First-principles data

Calculations on Al3GaAs4 (P-43m) with GFN1-xTB (tight binding) yield an average volume per atom of 22 Å3/atom. With PBE+D3(BJ), we obtain for VPtS4 (P2/m, no. 10) a minimum first-shell coordination distance d_min of Pt of 2.381 Å and a first-shell Pt bond distance (max.) of 2.409 Å. Calculations on Ta2S5 (Pbam, no. 55) with RPBE (remark: doubtful: it includes the strain energy of another functional's geometry) yield a heat of formation of -0.6 eV atom⁻¹. With PBE+U, we obtain for Sr2MnOsO6 (I4/m) an a-axis lattice constant of 5.652 Å and a cell length c of 8.201 Å. Calculations on HfTi3Si8 (Amm2, no. 38) (under +4.5% shear between [100] and [010]) with r²SCAN+rVV10 yield a density of states N(E) averaged over approximately EF ± 0.4 eV of 0.262 states/eV per atom. With GGA-PBEsol, we obtain for Al5As2Sb3 (I-4m2, no. 119) a theoretical electronic band gap of 0.7 eV. With rSCAN, we obtain for Sr2HfZrO6 (P4mm, no. 99) a theoretical electronic band gap of 4.1 eV. Calculations on InSc2N3 (P-3m1) with GGA-PBE yield a heat of formation of -1.1 eV atom⁻¹. Calculations on W4Se3Te5 (Pm) with rev-vdW-DF2 yield a heat of formation of -0.1 eV atom⁻¹. Calculations on alpha-Sc with revPBE+SOC yield a density of states N(E) averaged over approximately EF ± 0.2 eV of 1.935 states/eV per atom. With rigid-ion Morse (force field), we obtain for MgZnO2 (P-6m2, no. 187) ((10-10) biaxial strain, ε∥ = -1.5%, ε⊥ = 0) an energy relative to the unstrained structure of 5.116 meV atom⁻¹ and a mean in-plane stress (negative in compression) of -5.155 GPa. With PET-OMat-S (machine-learned potential), we obtain for NiHg4 (Im-3m, no. 229) a heat of formation of 0.0 eV atom⁻¹. Experiment gives it a formation enthalpy of -2.4 kcal/mol. Calculations on rock-salt TiN (Fm-3m) with r²SCAN+rVV10 yield an average volume per atom of 9 Å3/atom. When TiN (Fm-3m) is measured, the volume is 9.49 Å³/atom (diffraction). Calculations on Pb3ZrTi2O9 (P-3m1) with GGA-PBE yield an elastic stiffness coefficient c13 of 60.45 GPa, an elastic stiffness coefficient c33 of 195.3 GPa and an elastic stiffness coefficient c44 of 68.06 GPa. Calculations on AuBiS2 (P-6m2, no. 187) with GGA-PBEsol (remark: doubtful) yield a mean Au-site bond distance (CN = 2) of 2.275 Å. With vdW-DF2, we obtain for LaBiAl2O6 (P-3m1, no. 164) (remark: doubtful: it includes the strain energy of another functional's geometry) a heat of formation of -2.8 eV atom⁻¹. With GW (G0W0 from PBE), we obtain for SnSrTi2O6 (P4/mmm, no. 123) a theoretical smallest direct gap of 3.000 eV. Calculations on Hg2ZnTe3 (C2, no. 5) (under uniaxial strain of +0.5% in the [100] direction) with r²SCAN+SOC yield an average electron effective mass of 0.24 m₀. With r²SCAN, we obtain for Cd2Hg2Se3Te (Pm, no. 6) (remark: doubtful: so small a gap may close between the k-points) a theoretical electronic band gap of 0.0 eV. Calculations on Re2AgIn (P4/mmm, no. 123) with r²SCAN yield a heat of formation of 0.9 eV atom⁻¹. With revTPSS, we obtain for Cu2SnS3 (Cm) (Imm2 order) (remark: doubtful: it includes the strain energy of another functional's geometry) an energy relative to the ordered Cc structure of -0.491 meV atom⁻¹. Calculations on β-MoGe2 (I4/mmm, no. 139) (under 3 GPa) with GGA-PBEsol yield a density of states N(E) averaged over approximately EF ± 0.2 eV of 0.222 states/eV per atom and a Fermi-surface average of vF of 4.039 10⁵ m/s. With SevenNet-l3i5 (machine-learned potential), we obtain for TiAl3 (Imm2, no. 44) an average volume per atom of 16 Å3/atom. With GGA-PBEsol, we obtain for CeAlSn (I4_1md, no. 109) ((001) biaxial strain, ε = -0.8%) a spin polarisation in the vicinity of the Fermi level of 82.45 %, a max. atomic spin moment ms of 0.772 Bohr magnetons, an energy relative to the unstrained structure of 1.019 meV atom⁻¹ and a mean in-plane stress (negative in compression) of -0.880 GPa.